## In2SeS (Pmn21)
PET-MAD-S 1.6 (machine-learned potential) results
remark: doubtful: it relaxed to a cell whose proportions differ from the given one's by over 8%
atomic volume: 26.2 Å³/atom

## ordered In0.625Al0.375N (C2/m), ordered, space group C2/m, 58% unlike pairs
DFT (PBEsol) results
atomic volume: 11.6 Å³/atom

## lutetium gallium oxide LuGaO3 (P63/mmc), (0001) in-plane biaxial strain of -0.5%
DFT-LDA results
remark: doubtful: it includes the strain energy of another functional's geometry
elastic strain energy: -0.621 meV/atom

## Ge2N2O (Cmc21)
DFT-LDA results
orientationally averaged effective hole mass (harmonic average): 1.786 m_0

## Zr3GeO8 (Pmmm)
rSCAN results
calculated min. direct gap: 1.575 eV

## chromium iron boride CrFeB8 (C2/m)
r2SCAN meta-GGA results
remark: doubtful: it includes the strain energy of another functional's geometry
heat of formation: -0.16 eV per atom

## SmCuGa3 intermetallic (I-4m2)
DFT (PBE) results
magnetic moment: 1.16 μB per atom

## Bi7AsSe4 (P3m1)
PBE+D4 results
near-Fermi-level density of states (DOS, window half-width ≈ 0.4 eV): 0.377 states/eV per atom

## NiAs-type chromium monotelluride, spin-unpolarized
DFT (PBE) results
a-axis length: 4.215 Å
cell parameter along the c axis: 4.861 Å
density: 7.976 g/cm^3
average nearest-neighbor distance ⟨dNN⟩: 2.575 Å
experiment: CrTe (P63/mmc): a = 3.981 Å

## ordered SnS0.5Se0.5 (P4/mmm)
DFT (PBE) results
atomic volume: 26.4 Å³/atom

## Hg6SSe2Te3 (P3m1)
PET-OMat-S (machine-learned potential) results
elastic constant C44: 11.56 GPa

## B2 AlRu (Pm-3m)
DFT (PBEsol) results
near-Fermi-level density of states (DOS, window half-width ≈ 0.2 eV): 0.778 states/eV per atom
⟨vF⟩: 5.671 10⁵ m/s
shear modulus (VRH average): 115.7 GPa
VRH-averaged elastic modulus E: 295.5 GPa
elastic constant C11: 340.9 GPa
elastic constant C12: 161.6 GPa
experiment: shear modulus = 106 GPa (polycrystal, experimental column of Table 8), Young's modulus = 267 GPa (B2)

## iridium nickel silicide IrNiSi2 (Pmm2)
DFT (PBE) results
atomic volume: 12.8 Å³/atom

## ordered Ge0.25Si0.75 (Pm), (001) in-plane biaxial strain of -1.5%
DFT (PBE) results
orientationally averaged effective hole mass (harmonic average): 0.187 m_0
elastic strain energy: 6.113 meV/atom
mean in-plane stress (negative in compression): -3.123 GPa

## ordered TiCoGe0.5Si0.5 (P-6), +3% strain along the [0001] axis, no transverse cell relaxation
r2SCAN meta-GGA results
near-Fermi-level density of states (DOS, window half-width ≈ 0.4 eV): 0.673 states/eV per atom
elastic strain energy: 10.20 meV/atom
σ (uniaxial, tension positive): 8.486 GPa

## ordered Ga0.25Al0.75As0.25Sb0.75 (Cm), (100) in-plane biaxial strain of -2%
DFT (PBEsol) results
atomic volume: 26.7 Å³/atom

## platinum iridium silicide PtIrSi (F-43m)
DFT (PBE) results
heat of formation: -0.63 eV per atom

## Al3P2As (Imm2)
GFN1-xTB (tight binding) results
remark: without LO-TO splitting
ω_max(Γ): 402 1/cm

## VW2CN2 (P3m1)
SCAN results
near-Fermi-level density of states (DOS, window half-width ≈ 0.2 eV): 0.334 states/eV per atom

## ordered Hf0.5Ti0.5O2 (I-4m2), +2% uniaxial deformation along [001]
DFT (PBE) results
calculated min. direct gap: 2.510 eV

## tungsten vanadium sulfide WVS4 (P-6m2)
PBE+D3(BJ) results
near-Fermi-level density of states (DOS, window half-width ≈ 0.2 eV): 0.312 states/eV per atom
spin polarization near the Fermi level: -36.18 %
highest spin moment of any atom: 0.678 μB

## ordered CuFeAs0.5Sb0.5 (P4mm)
PET-OMat-S (machine-learned potential) results
heat of formation: 0.03 eV per atom

## BaMg2PAs (P4mm)
DFT (PBE) results
remark: doubtful
low-frequency dielectric constant: 14.2

## MnFe4Co3 intermetallic (Cmm2)
WC results
near-Fermi-level density of states (DOS, window half-width ≈ 0.2 eV): 1.066 states/eV per atom
spin polarization near the Fermi level: -10.72 %
highest spin moment of any atom: 2.597 μB

## CaZrO3 (P3m1), +2% biaxial strain in the (0001) plane
rigid-ion Morse (force field) results
atomic volume: 13.0 Å³/atom
experiment: unstrained CaZrO3 (Pm-3m): volume = 12.99 Å³/atom (diffraction)

## MoSSe (P3m1)
DFT-LDA results
atomic volume: 18.3 Å³/atom

## ordered GaTe0.5Se0.5, free-standing 2D crystal
DFT (PBE) results
a-axis length: 3.982 Å
average nearest-neighbor distance ⟨dNN⟩: 2.541 Å
z_max − z_min of the atomic positions: 4.920 Å

## rutile germania (P42/mnm)
r2SCAN meta-GGA results
electron band mass: 0.26 m_0

## ordered Cd0.5Zn0.5Te (P3m1), at p = 6 GPa
DFT (PBE) results
electron band mass: 0.10 m_0

## ordered In0.5Ga0.5Te (R3m)
SevenNet-l3i5+D3(BJ) (machine-learned potential) results
heat of formation: -0.27 eV per atom

## FePtNi2 intermetallic (Pmma)
revPBE results
atomic volume: 12.8 Å³/atom

## ruthenium manganese nitride RuMn3N (C2)
r2SCAN+rVV10 results
remark: not the ground state
magnetic moment: 1.38 μB per atom